When Gd2S3-type Y2O3 (001) (6.4 Å film) is calculated with HSEsol, the CBM depth below vacuum is 3.42 eV. Experiment gives Y2O3 (Ia-3) an electron affinity of 1.84 eV.
When the V_Pd[0] defect (site 2 of 3) in Pd3NiSi4 [Pm] (32-atom cell, from the pure elements) is calculated with PET-OMAD-S (machine-learned potential), the formation energy E_f is 2.35 eV.
When Zr4Si4Te2SeS [I4mm] is calculated with PET-OMat-S (machine-learned potential), the aggregate shear-wave velocity VS is 3.011 km s⁻¹ and the Debye temperature from elastic constants is 362.1 K.
We ran DFT-r2SCAN on the (110) surface of AgZn4 [I4/m] (4.3 Å film) (remark: doubtful) and found that its D(E) averaged from about 0.2 eV below to about 0.2 eV above EF is 0.380 states/eV per atom.
When the V_Zr[0] defect (4-fold site) in Zr4SiC2 [P2_1/m] (28-atom cell, from the pure elements) is calculated with PET-OMat-S (machine-learned potential), the formation energy E_f is 5.42 eV.
We ran r2SCAN+rVV10 on the V_F[0] defect (3-fold site) in BaLaF5 [C2/c] (28-atom cell) and found that its total magnetization of the cell is 1 Bohr magnetons and its highest spin magnetic moment among all atomic sites is 0.089 Bohr magnetons.
We ran vdW-DF2 on NbW2Mo8 (001) [C2/m] (11.9 Å film) (remark: doubtful: it includes the strain energy of another functional's geometry) and found that its surface energy σ is 2.68 J m⁻².
When Ca10N4SeS3 [P1] is calculated with DFT-r2SCAN (remark: doubtful), the harmonic average of the effective mass of holes over crystal directions is 1.772 m0.
We ran DFT-r2SCAN on Rh2Pd [P-3m1] and found that its D(E) averaged from about 0.4 eV below to about 0.4 eV above EF is 1.540 states/eV per atom.
We ran DFT-PBEsol on NiAs-type NiTe [P63/mmc] and found that its volume is 17.7 A^3/atom. Experiment gives NiTe (P63/mmc) a volume of 18.15 Å³/atom (diffraction).
We ran MACE-MPA-0 (machine-learned potential) on Sr2IrGe [Amm2] and found that its volume is 28.6 A^3/atom.
We ran DFT-HSE06 on CaP4 (010) [P2_1/c] (5.2 Å film) and found that its calculated Eg^dir is 1.126 eV.
We ran EAM (force field) on the (0001) surface of Ta2WCo9 [P-3m1] (12.4 Å film) and found that its surface energy σ is 2.08 J m⁻².
When Mn2Rh3Si (010) [Cmmm] (12.6 Å film) is calculated with DFT-r2SCAN, the calculated energy gap is 0.00 eV.
We ran DFT-HSE06 on the Pb_Tl defect in TlGeI3 [Pnma] (1 in 8) and found that its energy of substitution is 1.69 eV.
We ran DFT-PBEsol on the As_Au defect in blue gold (AuIn2) (1 in 8) (remark: doubtful) and found that its energy of substitution is 0.96 eV.